| Crystal | Symmetry | Case | Functional | Result | lab value |
|---|---|---|---|---|---|
| LuGdTe2 | R-3m, no. 166 | - | GGA-PBEsol | ⟨v_F⟩ 3.204 10⁵ m/s; maximum spin magnetic moment on a single atom 6.675 μ_B | - |
| Fe3In2 | R-3m, no. 166 | - | GGA-PBEsol | N(E) within ~0.2 eV of E_F 0.862 states/eV per atom; spin polarization P close to the Fermi level -48.16 %; maximum spin magnetic moment on a single atom 2.032 μ_B | - |
| TaSe2 | - | sheet, +2% uniaxial strain in its plane, at right angles to a shortest lattice vector, other dimensions held | GGA-PBE | work function 5.45 eV | - |
| ordered Hg0.125Zn0.875Te | Pm, no. 6 | - | r²SCAN | theoretical bandgap 1.27 eV | - |
| Mn2Pd3Ag3 | I4mm, no. 107 | uniaxial strain ε = -1.5% along [001] | GGA-PBE | unit cell dimension a 4.021 Å; unit-cell edge length c 15.86 Å; theoretical density 9.748 g cm⁻³; mean NN distance 2.767 Å; smallest first-neighbour distance of manganese 2.712 Å; longest Mn–neighbour distance in the first coordination sphere 2.958 Å | - |
| periclase (magnesium oxide) | - | - | PBE+D3(BJ) | volume per atom 9.5 A^3/atom | volume = 9.35 Å³/atom (300 K, diffraction) |
| half-Heusler TiPtGe | F-43m | - | GGA-PBEsol | volume per atom 17.3 A^3/atom | - |
| cesium lead iodide | I4/mcm, no. 140 | uniaxial strain ε = +2.4% along [100] | rSCAN | electron effective mass m* 0.19 mₑ | - |